Simulation summary

r²SCAN+rVV10 predicts that Cs2ZnTe2 in Ibam has a shear modulus of 5 GPa and a Young's modulus of 13 GPa.
HSE06 gives BP in No. 160 a calculated least direct gap of 3.96 eV and a density of 3.00 g/cm³. Experimentally, BP (F-43m) has a smallest direct gap of 4.25 eV (film, photo- and electroreflectance). Experimentally, BP (cubic, F-43m) has a density of 2.97 g/cm³.
r²SCAN gives Ag2Te4O11 in No. 59 a density of 6.16 g/cm³, an energy above competing phases of 56 meV/atom and a cohesive energy of 3.54 eV/atom.
r²SCAN gives KVF6 in No. 166 a volume of 14.2 Å³ per atom.
r²SCAN predicts that CaCuAl in No. 57 has a density of 3.63 g/cm³, an energy above competing phases of 24 meV/atom, a cohesive energy of 3.46 eV/atom and a states at Fermi level of 0.48 per eV per atom.
r²SCAN predicts that the (201) facet of LaYPd6 in No. 123 has a work function of 3.80 eV.
r²SCAN+rVV10 predicts that LiCa2IBr2ClF in P-1 has a shear modulus of 7 GPa and a Young's modulus of 18 GPa.
HSEsol predicts that Zn2AuGaTe4 in No. 121 has a calculated band gap of 1.28 eV.
r²SCAN gives AgWO4 in No. 2 a largest atomic moment of 0.40 μB, a magnetisation of 0.00 T and a lead of parallel spins over the best other order of -42 meV per magnetic atom.
r²SCAN gives ErCuOS in No. 166 a volume of 15.0 Å³ per atom.
r²SCAN+rVV10 predicts that MgAlTe2I in No. 122 has a volume of 34.0 Å³ per atom.
r²SCAN gives the (001) facet of K2Nb5O8 in No. 99 a surface energy of 0.55 J/m².
r²SCANh gives Ba7AgNb16O48 in Pm (remark: the magnetic order is undecided) a net moment of 0.01 μB per atom.
r²SCAN predicts that HfMoC2 in No. 166 has a mean surface energy of the equilibrium shape of 1.47 J/m², a share of the equilibrium shape on its main form of face of 100 %, a flatness of the equilibrium shape of 1, an elongation of the equilibrium shape of 1.01, a sphericity of the equilibrium shape of 0.81 and a formation energy of a 5 nm particle of -0.376 eV per atom.
r²SCAN+rVV10 gives a neutral Te vacancy in MgInSbTe in Pmn21 (Te-rich) a defect formation energy of 3.39 eV.
r²SCAN predicts that a neutral Ta vacancy in Ba2YTaO6 in I4/m has a change of the net moment by a vacancy of 1 μB.
DD-r²SCANH with spin-orbit coupling predicts that NaCuSe in No. 62 has an excess of the least direct gap over the band gap by DD-r2SCANH of 0.07 eV.
r²SCAN+rVV10 predicts that the (100) facet of DyAl3C3 in No. 62 (remark: may be polar) has a surface energy of 2.15 J/m².
r²SCAN gives Sn3Ta7O20 in Cc a density of 8.21 g/cm³, a cohesive energy of 6.79 eV/atom and a states at Fermi level of 0.174 per eV per atom.
r²SCAN gives orthorhombic LaGaO3 in Pnma a density of 7.19 g/cm³ and a cohesive energy of 6.00 eV/atom. As measured, it has a density of 7.208 g/cm³ (perovskite, from unit-cell volume).
r²SCAN gives AgCuBeGeS4 in I-4 a bulk modulus of 80 GPa.
r²SCAN predicts that H(i) in CrCo6Be5 in No. 65 has a binding energy of one added H atom of -0.29 eV, a volume that one added H atom takes up of 2.3 Å³ and a change of the cell's net moment with one H atom added of 0.00 μB.
r²SCAN gives ThCo5P3H in No. 63 a calculated band gap of 0.00 eV.
HSE06 gives Rb2NaBi in No. 194 a calculated least direct gap of 0.37 eV.